Computed values

PbSiC2 in P3m1 by PBE -> volume 14.4 Å³/atom
BaPb2Ti3O9 in Cmmm by MACE-MPA-0 (machine-learned potential) -> volume 12.8 Å³/atom
ZnCu6 in R-3m, +1.5% biaxial strain in the (0001) plane by PBEsol -> volume 11.9 Å³/atom
stannite SnZnCu2Se4, +1.2% biaxial strain in the (001) plane by r2SCAN -> volume 23.3 Å³/atom; vs measured: unstrained SnZnCu2Se4 (I-42m): volume = 22.93 Å³/atom (diffraction)
B2 RuZr in Pm-3m by CHGNet 0.3.0 (machine-learned potential) -> volume 17.6 Å³/atom; vs measured: volume = 17.21 Å³/atom (diffraction)
alpha-SnCsI3 by TPSS -> volume 50.0 Å³/atom; vs measured: SnCsI3 (Pnma): volume = 43.59 Å³/atom (300 K, diffraction)
Ga2ZnTi in P4/mmm, +0.5% uniaxial strain along [001] by PBE -> volume 15.4 Å³/atom
RuSc2LaO6 in R3 by MACE-MPA-0+D3(BJ) (machine-learned potential) -> volume 12.6 Å³/atom
Sc2GeSiO7 in Cm by SevenNet-0+D3(BJ) (machine-learned potential) -> volume 12.1 Å³/atom
Au3Ag5 in Pm, +2% uniaxial strain along [100] by PBEsol -> volume 16.8 Å³/atom
Sn2GeTe3 in P-3m1 by PBEsol -> volume 29.0 Å³/atom
Hf2CN in Cm by PET-OMAD-S (machine-learned potential) -> volume 11.8 Å³/atom
Ni6PtMn in P4/mmm, -1% uniaxial strain along [110] by PBEsol -> volume 11.2 Å³/atom
ThPt2Si2 in P4/nmm by r2SCAN -> volume 17.9 Å³/atom
HfSi3C2Ge2 in P3m1, at 6 GPa by rev-vdW-DF2 -> volume 14.4 Å³/atom
NbNiO3 in P1 by PBE+U -> volume 11.4 Å³/atom
In2SeS in P-3m1 by LDA -> volume 26.8 Å³/atom
Ge8Se3Te5 in Cm, +3% biaxial strain in the (001) plane by PET-OMAD-S (machine-learned potential) -> volume 25.4 Å³/atom
K3Sb in P6_3/mmc by PBE -> volume 44.2 Å³/atom; vs measured: volume = 42.02 Å³/atom (diffraction)
GeSb2S4 in R3m by LDA -> volume 21.6 Å³/atom
rock-salt HfN in Fm-3m, at 4 GPa by PBEsol -> volume 11.2 Å³/atom; vs measured: HfN (Fm-3m) at ambient pressure: volume = 11.53 Å³/atom (diffraction)
Ca2Ta2O7 in Fd-3m by MACE-MPA-0+D3(BJ) (machine-learned potential) -> volume 13.1 Å³/atom; vs measured: volume = 12.67 Å³/atom (diffraction)
wolframite-type WMgO4 in P2/c by revPBE -> volume 11.7 Å³/atom; vs measured: volume = 11.00 Å³/atom (diffraction)
TiVO4 in I-4m2, +1.2% biaxial strain in the (001) plane by PET-OMat-S (machine-learned potential) -> volume 11.7 Å³/atom